According to mBEEF, a neutral barium monovacancy (V_Ba) in cesium barium thorium sulfide Cs2BaThS4 in P2/m, #10 (32-atom cell) has a total spin moment per cell of 1.999 Bohr magnetons and a largest local magnetic moment (spin contribution) of 0.201 Bohr magnetons.
According to GGA-PBEsol, a neutral H interstitial in MgGa12 in Im-3 (26-atom cell) has a D(E) averaged from about 0.4 eV below to about 0.4 eV above E_F of 0.372 states/eV per atom.
According to LDA, HfPt2Se4TeS in P1, #1 (remark: doubtful: it includes the strain energy of another functional's geometry) has an E_f of -0.66 eV/atom.
At the LDA level, platinum-site gallium (Ga_Pt) in intermetallic Pt2Ni3 in I4/mmm, #139 (1 in 10) (remark: doubtful: it includes the strain energy of another functional's geometry) shows a substitution energy E_sub of -1.36 eV.
At the GGA-PBEsol level, a neutral Ca vacancy in CaAgF3 in R3c (30-atom cell, from the pure elements) shows a ΔE_f of 9.15 eV.
According to r²SCAN, a neutral palladium antisite on the zinc site (Pd_Zn) (next to 1 Pd, 9 Zn and 2 Zr) in intermetallic ZrPdZn11 in P-1, #2 (26-atom cell) has a mean outward relaxation of the nearest neighbours around the defect of -0.006 Å and a largest displacement magnitude among host-lattice atoms of 0.102 Å.
At the PET-OMat-S (machine-learned potential) level, MgPtSn in P-62m shows a cell volume per atom of 19.5 Å³ per atom.
According to HSE06, the (10-10) surface of Cd2ZnSe3 in P31m (18.8 Å film) has a theoretical smallest direct gap of 2.126 eV. When bulk Cd2ZnSe3 (alloy, P63mc) is measured, the band gap is 1.99 eV (295 K, photoluminescence).
According to r²SCAN, a neutral platinum monovacancy (V_Pt) (site 2 of 3) in intermetallic La2ScPt4Ga3 in P-4m2, #115 (30-atom cell) has a mean outward relaxation of the nearest neighbours around the defect of -0.219 Å and a largest displacement magnitude among host-lattice atoms of 0.228 Å.
At the HSE12s level, a (001)-oriented surface of intermetallic RuAl2 in Fddd, #70 (11.0 Å film) (remark: doubtful) shows an E_vac − E_F of 4.53 eV.
At the HSEsol level, InAl3N3P in Pm, #6 shows a theoretical maximum bandgap in the neighbourhood of the Fermi energy of 0.629 eV and a theoretical ε(lowest unoccupied) − ε(highest occupied) of 0.629 eV.
According to r2SCAN+rVV10, S substituting for Se in SrFe2OSe2 in Pmmn (1 in 8) (remark: not the ground state) has a substitution energy E_sub of -0.47 eV.
At the HSE06 level, the (001) surface of La2NiS in Cmcm (6.2 Å film) (remark: doubtful) shows a D(E) averaged from about 0.2 eV below to about 0.2 eV above E_F of 0.346 states/eV per atom.
According to HSE06, a (010)-oriented surface of hafnium vanadium oxide HfVO4 in P2/c, #13 (5.1 Å film) has a mean NN distance of 1.836 Å, a slab thickness between the outermost nuclei of 4.386 Å and a minimum nearest-neighbour distance of 1.744 Å.
At the HSEsol level, a (100)-oriented surface of InGa2P2Sb in Imm2, #44 (8.1 Å film) shows an IP of 5.17 eV.
At the r²SCAN level, intermetallic V3Cr2W3 in Fmmm, #69 shows a D(E) averaged from about 0.4 eV below to about 0.4 eV above E_F of 0.747 states/eV per atom.
According to GGA-PBEsol, a (10-10)-oriented surface of yttrium iron silicide Y2Fe3Si in P63/mmc, #194 (8.8 Å film) has a net spin moment of 0.85 μB per atom.
According to r²SCAN, strontium-site hafnium (Hf_Sr) (14-fold site) in intermetallic Sr3Pd in Cmcm, #63 (1 in 18) has a substitution energy E_sub of 1.91 eV.
According to HSE12s, intermetallic NbMo3WAl in Cm, #8 has a cell volume per atom of 15.8 Å³ per atom.
According to r²SCAN, cobalt-site gallium (Ga_Co) (site 5 of 5) in intermetallic IrCo14Ni in P4/mmm, #123 (1 in 28) has an a-axis lattice constant of 5.024 Å, a c-axis length of 7.101 Å, a mean dopant–neighbour distance over the 12 closest atoms of 2.552 Å and a ΔV/V (per-atom volumes) of 0.749 %.
According to HSE06, a neutral aluminum monovacancy (V_Al) (site 1 of 5) in ordered AlP0.2As0.4Sb0.4 in R3m, #160 (40-atom cell) has a theoretical maximum bandgap in the neighbourhood of the Fermi energy of 0.842 eV and a theoretical ε(lowest unoccupied) − ε(highest occupied) of 0.000 eV.
At the v2-sregTM level, niobium-site tungsten (W_Nb) in intermetallic TiNbV4 in F-43m, #216 (1 in 4) shows a D(E) averaged from about 0.4 eV below to about 0.4 eV above E_F of 1.598 states/eV per atom.
According to GGA-PBEsol, tungsten-site niobium (Nb_W) in cobalt tungsten silicide Co2WSi2 in I4/mmm, #139 (1 in 5) (remark: doubtful: the average over energy may be far from the value at the Fermi level itself, and can even change the other way) has a D(E) averaged from about 0.4 eV below to about 0.4 eV above E_F of 0.680 states/eV per atom.
At the HSE06 level, Ni substituting for V (site 1 of 4) in ZrTiV2N4 in R3m (25% Ni) (remark: doubtful: the cells may be in different spin or electronic states, so their differences needn't come from the stated change) shows a total spin moment per cell of 6.526 Bohr magnetons.